Compound  Space group  Case  measured  Method  Remark  Result
rhombohedral Bi2Se3  R-3m  -  highest zone-centre phonon = 174 cm⁻¹ (rhombohedral, Raman spectroscopy)  PET-OMat-S+D3(BJ) (machine-learned potential)  without LO-TO splitting  ω_max(Γ) 178 cm-1
TaPbS2  P63/mmc, hexagonal  -  a = 3.3 Å (hexagonal)  PBE  -  ρ_calc 8.415 g/cm^3; mean NN distance 2.608 Å; cell parameter a 3.380 Å; lattice constant c 18.05 Å; average of the 2 shortest interatomic distances from the Pb site 2.968 Å
In2AlP2As  Cm, monoclinic  under uniaxial strain of +2% in the [010] direction, other dimensions fixed  -  PBEsol  doubtful  mean clamped-ion dielectric constant 11.41; directionally averaged long-wavelength refractive index 3.378
TiRuO3  R3c, rhombohedral  -  -  PW91  -  conduction-band effective mass 1.38 m_e
Ge2Sb2Te5  Cm  -  -  PET-OMAD-S (machine-learned potential)  -  cell volume per atom 29.8 Å3/atom
SnSi2O6  C2  -  -  SevenNet-l3i5+D3(BJ) (machine-learned potential)  -  B0 36 GPa
ScTaV2Re2  Imm2, orthorhombic  -  -  LDA  -  formation energy from the elements -0.28 eV/atom
Sr2NiWO6  Fm-3m  on the lattice of Ba2NiWO6  unstrained Sr2NiWO6 (I4/m): band gap = 3.17 eV (powder, diffuse reflectance)  mBJ  -  calculated VBM–CBM gap 3.49 eV